First-principles data

HfZrGe2N4 (space group Pmm2) was studied in DFT (PBE) (remark: doubtful), where its DOS within ~0.2 eV of EF equals 0.264 states/eV per atom. Within DFT (PBE), a nanosheet of InS (+0.75% uniaxial strain in its plane, at right angles to a shortest lattice vector) is found to have an average electron effective mass of 0.24 m_0. Within DFT (PBE), InSbTe₃ (space group Cc, no. 9) is found to have a mean atomic volume of 38.5 Å^3/atom. Cd2Hg2ZnTe5 (space group Imm2) was studied in Stillinger-Weber (force field), where its mean atomic volume equals 32.7 Å^3/atom. cubic LaAlO3 (space group Pm-3m) was studied in HSE06@PBE, where its calculated smallest direct gap equals 5.315 eV. As measured, LaAlO3 (R-3c) has a band gap of 5.6 eV (single crystal, optical measurement). Within r2SCAN meta-GGA, ordered W₀.₅Mo₀.₅N (space group Pmc2₁, no. 26) is found to have a DOS within ~0.2 eV of EF of 0.346 states/eV per atom. fluorite-type Al₂Cu (started as I4/mmm) was studied in DFT-LDA, where its mean atomic volume equals 15.3 Å^3/atom. Experiment gives Al2Cu (I4/mcm) a volume of 14.96 Å³/atom (diffraction). Ga2NP (space group P3m1) (+1.5% biaxial strain in the (0001) plane) was studied in revPBE (remark: doubtful: it includes the strain energy of another functional's geometry), where its strain-induced change in total energy equals -0.541 meV/atom. Within HSE06@PBE, In₂Ga₄P₅As (space group Cm, no. 8) (-2.4% uniaxial strain along [100]) is found to have a calculated smallest direct gap of 1.491 eV. GaAl₂As₃ (space group I-4m2, no. 119) (-1% biaxial strain in the (001) plane) was studied in MACE-MPA-0 (machine-learned potential), where its mean atomic volume equals 23.3 Å^3/atom. ordered Hf₀.₅Ti₀.₅C (space group P4/mmm, no. 123) was studied in PW91, where its mean atomic volume equals 11.5 Å^3/atom. Sr2BiFeO6 (space group Fm-3m) was studied in HSE06 hybrid DFT (remark: not the ground state), where its largest single-site spin moment (m_max) equals 4.012 μ_B.